Calculated properties

At the HSE level, PbZr3Ba4O12 (Im-3m, No. 229) (uniaxial [111] strain of +0.8%) shows a unit cell dimension a of 8.427 angstrom, a theoretical density of 6.784 g/cc, an average nearest-neighbor distance of 2.265 angstrom, a min. Ba–1NN distance of 2.968 angstrom, a longest center-to-vertex distance in the Ba coordination polyhedron of 2.992 angstrom and a mean lateral strain ε_lat of -0.212 %. In the lab, Al0.75Ga0.25N (alloy, wurtzite, P63mc) shows a band gap of 5.25 eV (film, 300 K, deep-UV photoluminescence). According to r²SCAN, GaAl3N4 (C2/m) has a computed band-gap energy of 3.94 eV. At the HSEsol level, KGeSb (P6_3mc, No. 186) shows a computed minimum vertical band gap of 0.708 eV. According to PBE0, PtHfSi (F-43m, No. 216) (remark: doubtful: it includes the strain energy of another functional's geometry) has an energy per atom referenced to the Pnma structure of 68.54 meV/atom. According to r²SCAN, CdCs2S2 (Ibam, No. 72) (remark: doubtful) has a hole eff. mass (directional harmonic avg.) of 2.034 mₑ. According to GGA-PBEsol, PdCsCl3 (C2/m, No. 12) has a formation enthalpy of -1.17 eV per atom. According to r²SCAN, Ge2BiSbSe5 (Cm, No. 8) (uniaxial [100] strain of +0.5%) has a unit cell dimension a of 12.92 angstrom, a lattice parameter b of 5.750 angstrom, a cell length c of 9.114 angstrom, a theoretical density of 5.809 g/cc, an average nearest-neighbor distance of 2.611 angstrom and a min. Se–1NN distance of 2.490 angstrom. At the GGA-PBEsol level, Zr2As (I4/mmm, No. 139) shows a D(E) averaged from about 0.2 eV below to about 0.2 eV above EF of 0.593 states/eV per atom. According to r²SCAN, Zr3Li (Cmcm, No. 63) (remark: without LO-TO splitting) has an ω_max(Γ) of 350 1/cm. According to r²SCAN, ScTi2N (Cmmm) has an electrical resistivity at 300 K of 32.1 μΩ-cm. At the r²SCAN level, ScAlWO6 (P312) (remark: doubtful: two programs disagree under PBEsol) shows a κl,avg (300 K) of 6.953 W/m-K, an in-plane (⊥ c) lattice thermal conductivity at 300 K of 7.013 W/m-K and an average κL at 300 K (isotopically pure) of 6.973 W/m-K. As measured, ZnP2 (P41212) has a volume of 19.99 Å³/atom (diffraction). According to DFT-LDA, ZnP2 (Pna2_1, No. 33) has a volume per atom of 18.9 Å³ per atom.